| compound | symmetry | case | measured | theory | remark | result |
|---|---|---|---|---|---|---|
| Cu-Zn-In compound Cu14ZnIn | P4/mmm, #123 | - | - | r2SCAN | - | a-axis length 5.183 Å; c 7.251 Å |
| K2NaFeO3 (potassium sodium iron oxide) | Cmme, #67 | sulfur substitutional on oxygen (next to 1 Fe), 1 of 12 replaced | - | r²SCAN+rVV10 | - | energy of substitution 1.23 eV |
| In2S2Se | - | sheet | - | PBEsol+D3(BJ) | - | ionisation energy 6.53 eV |
| In2GaAlSe6 (indium gallium aluminum selenide) | C2/c, #15 | (110) surface, 8.7 Å thick film | - | r²SCAN+rVV10 | - | γ_surf 0.54 J/m2 |
| NaLi4NBr2 | R-3m, #166 | (11-20) surface, 9.5 Å thick film | - | MGGAC | - | E_vac − E_CBM 1.35 eV |
| K2Cu3Se4O12 | P-1 | F substituting for O (site 5 of 6), 1 in 24 | - | r2SCAN | - | a-axis length 5.456 Å; lattice constant b 7.391 Å; c 8.422 Å; ⟨d_NN⟩ at the dopant site 1.866 Å; relative change in volume per atom 3.295 % |
| Sr3LaPd4As4 (strontium lanthanum palladium arsenide) | C2/m, #12 | - | - | r2SCAN | - | average distance d_avg from La to the 12 nearest atoms 3.270 Å; average distance d_avg from Sr to the 12 nearest atoms 3.317 Å |
| Na2H4InO4Cl | P4/nmm | - | - | PBEsol+D3(BJ) | doubtful: it includes the strain energy of another functional's geometry | formation energy -1.41 eV atom⁻¹ |
| SnSi (tin silicide) | P21, #4 | - | - | GFN1-xTB (tight binding) | doubtful: it relaxed to a cell whose proportions differ from the given one's by over 8% | average volume per atom 19.7 Å³ per atom |
| CaMgSi2P4 | I-4, #82 | (100) surface, 12.6 Å thick film | - | r2SCAN | - | E_vac − E_CBM 4.38 eV |
| In4GaAlN6 (indium gallium aluminum nitride) | P3, #143 | neutral nitrogen vacancy (next to 1 Ga and 3 In), vs. pure elements, 36 atoms/cell | - | HSE06 | doubtful: it includes the strain energy of another functional's geometry | energy of formation 1.90 eV |
| SnGe7 (tin germanide) | R3, #146 | neutral germanium vacancy (site 2 of 3), 32-atom cell, Ge-rich growth conditions | - | LDA | doubtful: it includes the strain energy of another functional's geometry | energy of formation 1.15 eV |
| Nb-Rh compound Nb4Rh | R-3m, #166 | - | - | PET-OMat-S (machine-learned potential) | - | formation energy -0.16 eV atom⁻¹ |
| Cu2SnGeO6 | Pmm2, #25 | - | - | LDA | - | electronic density of states near the Fermi level (within about 0.4 eV) 0.396 states/eV per atom |
| AuCuGa2O4 | P-6m2 | Pt substituting for Cu, 1 in 4 | - | r2SCAN | - | total spin moment per cell 1 Bohr magnetons; largest on-site spin moment 0.221 Bohr magnetons |
| alpha-PbO2-type stannic oxide | Pbcn, #60 | (110) surface, 3.7 Å thick film | SnO2 (rutile, P42/mnm): ionisation energy 8.5 eV | r2SCAN | - | ionisation energy 8.00 eV |
| lanthanum disilicate | P43212, #96 | - | - | SevenNet-0 (machine-learned potential) | - | B_0 107 GPa |
| Na2FeSe2 (sodium iron selenide) | Ibam, #72 | neutral selenium vacancy, cell size N_atoms = 30 | - | TASK | not the ground state | total spin moment per cell 22 Bohr magnetons; largest on-site spin moment 3.442 Bohr magnetons |
| Zr4TiC5 (zirconium titanium carbide) | I4/mmm, #139 | (110) surface, 6.9 Å thick film | - | HSE06 | - | calculated bandgap energy 0.00 eV |
| Ti2PS2 | R-3m, #166 | sheet, 1-layer-thick film | - | HSE06+D3(BJ) | - | calculated bandgap energy 0.00 eV |
| TaMn4Zn | F-43m | neutral Zn-on-Ta antisite, 24-atom cell, from the pure elements | - | r2SCAN | doubtful | energy of formation 1.77 eV |
| Mg3Ga2Si3N8 | P-4, #81 | tin substitutional on gallium (site 1 of 2), 1 of 4 replaced | - | HSE06 | doubtful: it includes the strain energy of another functional's geometry | energy of substitution 3.69 eV |
| Ba3SrNb2O9 (barium strontium niobium oxide) | P-3m1, #164 | - | - | PBEsol | - | B_0 95 GPa |
| CdHfO3 | R-3 | - | - | TPSS | - | calculated bandgap energy 3.12 eV |